We ran DFT-PBEsol on orthorhombic Sr6CGeO2 [Imm2] and found that its atomic volume is 23.5 Å³/atom. We ran DFT-PBEsol on orthorhombic InAg3O2 [Cmce] (-1% (100) biaxial strain) and found that its atomic volume is 18.5 Å³/atom. When tetragonal ScRe5Sn2C2 [I4/mmm] is calculated with DFT-PBEsol, the atomic volume is 14.5 Å³/atom. When rhombohedral TaMoSi2 [R-3m] is calculated with DFT-PBEsol, the atomic volume is 16.0 Å³/atom. We ran GFN1-xTB (tight binding) on GaIn2BN4 [Pm] and found that its atomic volume is 13.1 Å³/atom. We ran DFT-PBEsol on monoclinic WTa3Si2Ge2 [Pm] and found that its atomic volume is 15.8 Å³/atom. We ran PET-OMat-S (machine-learned potential) on triclinic ordered Sn0.5Si0.5C4 [P1] and found that its atomic volume is 8.3 Å³/atom. We ran DFT-PBEsol on orthorhombic FeSbO4 [Cmmm] and found that its atomic volume is 11.1 Å³/atom. We ran LAK on trigonal Pb3Si [P3m1] and found that its atomic volume is 38.7 Å³/atom. We ran vdW-DF-C09 on Ga2AlSbAs2 [P3m1] and found that its atomic volume is 25.5 Å³/atom. When Y3CdAlS7 [P63] is calculated with PET-MAD-S 1.6 (machine-learned potential), the atomic volume is 21.3 Å³/atom. When monoclinic Mg6O5S [P2/m] (uniaxial strain ε = -0.75% along [010]) is calculated with DFT-PBEsol, the atomic volume is 10.6 Å³/atom. We ran LAK on 6R-CaSi2 [R-3m] and found that its atomic volume is 22.0 Å³/atom. Experimentally, CaSi2 (P-3m1) has a volume of 22.25 Å³/atom (diffraction). When orthorhombic AuLi2Cl3 [Cmcm] is calculated with revPBE+D3, the atomic volume is 18.7 Å³/atom. We ran PET-MAD-S 1.6 (machine-learned potential) on trigonal HfZrTiN3 [P3m1] (+1.5% (0001) biaxial strain) and found that its atomic volume is 11.3 Å³/atom. We ran DFT-PBEsol on stannite-type Cu2HgSnSe4 (uniaxial strain ε = +4.5% along [001]) and found that its atomic volume is 24.4 Å³/atom. When unstrained Cu2HgSnSe4 (I-42m) is measured, the volume is 24.25 Å³/atom (diffraction). When tetragonal Li4MoO4 [I4/m] is calculated with DFT-PBEsol, the atomic volume is 10.2 Å³/atom. When trigonal ordered Cs0.5Li1.5S [P-3m1] (-1% (0001) biaxial strain) is calculated with PET-OMAD-S (machine-learned potential), the atomic volume is 31.1 Å³/atom. When Sn4SSeTe2 [P2/m] (+1.5% biaxial strain in the (001) plane) is calculated with rev-vdW-DF2, the atomic volume is 30.6 Å³/atom. When AlBNP [P3m1] is calculated with DFT-PBEsol, the atomic volume is 11.4 Å³/atom. We ran PET-OMAD-S (machine-learned potential) on SnGe3 [P3m1] (+1.2% uniaxial strain along [0001]) and found that its atomic volume is 25.8 Å³/atom. When orthorhombic Sr2OI2 [Cmmm] is calculated with DFT-r2SCAN, the atomic volume is 31.1 Å³/atom. Experimentally, Sr2OI2 (Ibam) has a volume of 31.09 Å³/atom (173 K, diffraction). We ran PBE+D3(BJ) on TiSnS3Se [P3m1] and found that its atomic volume is 21.1 Å³/atom. When monoclinic RuO4 [C2/c] (under an applied pressure of 2 GPa) is calculated with r2SCAN+D3(BJ), the atomic volume is 13.3 Å³/atom.